Computed values

| Formula | Symmetry | Theory | Result | expt. |
|---|---|---|---|---|
| EuSi6 | Cmcm, No. 63 | r2SCAN | average volume per atom 19 Å³ per atom | - |
| ordered Mg0.75Cd0.25Te | P-4m2, No. 115 | HSE06 | calculated smallest direct gap 2.77 eV; bandgap calculated with spin–orbit coupling (SOC) 2.49 eV; calculated minimum direct band gap with spin-orbit coupling 2.49 eV | Mg0.75Cd0.25Te (alloy, F-43m): band gap 2.8 eV (film) |